DFT results

Nb3 Ta4 in R-3m
functional: r²SCAN
V/N: 18.0 Å^3/atom

AuCu3-type LaPd3, non-spin-polarized
functional: r²SCAN
V/N: 18.5 Å^3/atom
measured: LaPd3 (Pm-3m): volume = 18.89 Å³/atom (diffraction)

cubic molybdenum monocarbide
functional: r²SCAN
V/N: 10.4 Å^3/atom

Pd1 Pt6 Sb1 in Fm-3m
functional: r²SCAN
V/N: 15.8 Å^3/atom

Cu7 Ni1 O48 Y24 in P-1
functional: r2SCAN+U
V/N: 12.9 Å^3/atom

N32 O1 Sc24 Y8 in P1, non-spin-polarized
functional: r²SCAN
V/N: 12.2 Å^3/atom

Cu4 Ti3 in I4/mmm
functional: GGA-PBEsol
V/N: 13.4 Å^3/atom
measured: volume = 13.86 Å³/atom (diffraction)

CsGaSe2-mC16
functional: r2SCAN+rVV10
V/N: 33.3 Å^3/atom

Mg2V3O8 in P63mc
functional: r2SCAN+U
V/N: 10.5 Å^3/atom

Al14 Br1 C21 Hf35 in R3, non-spin-polarized
functional: r²SCAN
V/N: 15.8 Å^3/atom

O4 Ta1 Zn1 in P-1
functional: r2SCAN+rVV10
V/N: 11.8 Å^3/atom

Ba2 Ni1 Si3 in P-62m
functional: r²SCAN
V/N: 24.4 Å^3/atom

Ba24NiV7O40 in I-4m2
functional: r2SCAN+U
V/N: 17.4 Å^3/atom

C1 Hf3 S3 in I4132
functional: r²SCAN
V/N: 17.3 Å^3/atom

orthorhombic perovskite sodium magnesium fluoride
functional: r²SCAN
V/N: 11.1 Å^3/atom
measured: volume = 11.25 Å³/atom (250 K, diffraction)

Ga2 Se6 Zn3 in C2
functional: r2SCAN+rVV10
V/N: 23.2 Å^3/atom

Zn5SeS4 in I-4m2
functional: HSE06+D3
V/N: 19.8 Å^3/atom

Cu1 In1 S5 Zn3 in P1
functional: r2SCAN+rVV10
V/N: 20.0 Å^3/atom

Ni15 O24 Ti4 in P-3m1
functional: r2SCAN+U
V/N: 10.1 Å^3/atom

Ca2 Mo1 O5 in C2
functional: r²SCAN
V/N: 15.0 Å^3/atom

S3 Sr2 Zn1 in Pnma
functional: GGA-PBEsol
V/N: 22.8 Å^3/atom

In1 Sn1 Te2 in R-3m
functional: r²SCAN
V/N: 31.2 Å^3/atom

ZrNbGa6 in P4/mmm
functional: r²SCAN
V/N: 16.4 Å^3/atom

C2 In1 Ta4 in Cmcm
functional: r²SCAN
V/N: 14.7 Å^3/atom

Mn1 O4 Sb2 in P42/mbc
functional: r2SCAN+U
V/N: 16.5 Å^3/atom

Ba6 In4 La2 O15 in Cc
functional: r²SCAN
V/N: 17.5 Å^3/atom

B11 Rh18 in P1
functional: r²SCAN
V/N: 11.0 Å^3/atom

cesium hexafluorohafnate (Cs2HfF6) in P-3m1
functional: r²SCAN
V/N: 19.5 Å^3/atom
measured: volume = 19.65 Å³/atom (diffraction)

Ag6 F12 Hf1 in R-3
functional: r2SCAN+rVV10
V/N: 15.0 Å^3/atom

As1 Lu12 O28 Sb3 in C2/m
functional: r2SCANh
V/N: 12.3 Å^3/atom

Co6 Fe3 Ga2 Ni1 in P-3m1
functional: r²SCAN
V/N: 11.3 Å^3/atom

O29 V12 in C2/m
functional: r²SCAN
V/N: 12.1 Å^3/atom